DFT results

crystal & space group & system & experimental value & functional & cell volume per atom [Å³ per atom] \\
\hline
CH2Cl2·H2O & P21 & - & - & r2SCAN+D4 & 14 \\
VIBr2 & Ama2, orthorhombic & - & - & r2SCAN+rVV10 & 30 \\
PdMnCs2Cl6 & P4/mmm, tetragonal & - & - & r2SCAN+U & 26 \\
SnCdNa2Te4 & I-42m, tetragonal & - & - & DFT-r2SCAN & 32 \\
ZrLi2As2 & P-3m1, trigonal & - & - & DFT-r2SCAN & 19 \\
BiCaCs & P63/mmc, hexagonal & - & - & r2SCAN+rVV10 & 46 \\
V4MgO5 & P3m1, trigonal & - & - & r2SCAN+U & 10 \\
Ga3CsAs2S2 & I-4m2, tetragonal & - & - & r2SCAN+rVV10 & 24 \\
RbCoO2 & Ama2 & - & - & r2SCAN+U & 18 \\
PdCs2I2Br4 & P4/mmm, tetragonal & ISPIN = 1 & PdCs2I2Br4 (I4/mmm): volume 36.38 Å³/atom (diffraction) & HSEsol & 36 \\
KNbB2O6 & R-3, rhombohedral & - & - & r2SCAN+rVV10 & 12 \\
Sc2MnO4 & Fd-3m, cubic & - & - & DFT-PBE & 12 \\
mercurous nitrate (HgNO3) & P-1, triclinic & - & HgNO3 (P21): volume 15.12 Å³/atom (diffraction) & r2SCAN+rVV10 & 15 \\
NiKF5 & P21, monoclinic & - & - & DFT-r2SCAN & 13 \\
HgMg & Pm-3m, cubic & - & volume 20.35 Å³/atom (diffraction) & DFT-r2SCAN & 21 \\
K2Ni2Se3O9 & R3m, rhombohedral & - & - & r2SCAN+U & 14 \\
tetragonal KN3 & I4/mcm & - & volume 16.62 Å³/atom (diffraction) & DFT-PBEsol & 16 \\
AgCsF5 & P4/nmm, tetragonal & - & - & r2SCAN+rVV10 & 18 \\
VBO3 & Pnma & - & VBO3 (R-3c): volume 8.64 Å³/atom (diffraction) & DFT-PBE & 9 \\
Ba3Al8 & Immm & - & - & DFT-r2SCAN & 28 \\
ThY2Si3 & Cmcm, orthorhombic & - & - & DFT-r2SCAN & 23 \\
Mg8Mn3O11 & R-3m & - & - & r2SCAN+U & 10 \\
PdGa5 & I4/mcm & - & volume 17.33 Å³/atom (diffraction) & DFT-PBE & 18 \\
CaRuGe & Pnma & - & - & DFT-r2SCAN & 19 \\
TaCrF8 & C2/c, monoclinic & - & - & r2SCAN+U & 16 \\
HgCa4O5 & C2, monoclinic & - & - & DFT-r2SCAN & 14 \\
Mn3O5 & P2/c, monoclinic & - & - & r2SCAN+U & 10 \\
CuCrP2Se6 & C2 & - & - & r2SCAN+rVV10 & 22 \\
Pd3K2S4 & Fmmm, orthorhombic & - & - & DFT-r2SCAN & 24 \\
AgNa2Cl3 & P-3m1, trigonal & - & - & r2SCAN+rVV10 & 21 \\
FeCdOCl3 & P2/m, monoclinic & - & - & r2SCAN+U & 28 \\
RbV3O6 & P21/m & - & - & r2SCAN+U & 15 \\